DFT-r2SCAN gives hexagonal ordered Hf0.5Zr0.5N (P-6m2) an electronic DOS in a window of about ±0.2 eV centered on the Fermi energy of 0.740 states/eV per atom and a mean Fermi velocity ⟨v_F⟩ of 3.083 10⁵ m/s.
DFT (LDA) predicts that trigonal B6AsSb5 (P3m1) has an atomic volume of 16.9 Å3/atom.
rSCAN predicts that cubic SnZrCa2O6 (Fm-3m) has a ΔE_f of -2.94 eV atom⁻¹.
DFT-PBEsol gives tetragonal Na3VO4 (sodium orthovanadate) (I-42m) an atomic volume of 14.8 Å3/atom.
TPSS predicts that orthorhombic AgMo (Cmmm) has a ΔE_f of 0.50 eV atom⁻¹.
r²SCAN+rVV10 gives rhombohedral PtTe (R-3m) (-2.4% isotropic strain within the (10-10) plane) an atomic volume of 22.4 Å3/atom. Experiment gives unstrained PtTe (R-3m) a volume of 22.65 Å³/atom (diffraction).
PET-OMat-S (machine-learned potential) gives monoclinic SnZrS2Se2 (C2) (+1.5% uniaxial strain parallel to [010]) an atomic volume of 33.3 Å3/atom.
PET-OMat-S (machine-learned potential) gives trigonal Ga2InBSb4 (P3m1) a B_0 of 48 GPa.
PBEsol+D3 predicts that BeSe (P63/mmc) has a G_Hill of 33.33 GPa, a VRH-averaged elastic modulus E of 89.66 GPa, an energy difference ΔE with respect to the zincblende phase of 421.0 meV/atom and a Poisson's ratio (Hill) of 0.345.
DFT-PBEsol predicts that monoclinic Al5Co4Au (Cm) has a ΔE_f of -0.36 eV atom⁻¹.
r²SCAN+SOC predicts that a two-dimensional crystal of ordered Hf0.5Zr0.5Se5 (strained +1% along both in-plane axes) has a total energy per atom referenced to zero strain of 1.873 meV/atom and a mean normal membrane stress (tension positive) of 0.810 N/m.
PET-OMAD-S (machine-learned potential) gives hexagonal Al3Hf3C5 (P6_3/mmc) a ΔE_f of -0.62 eV atom⁻¹.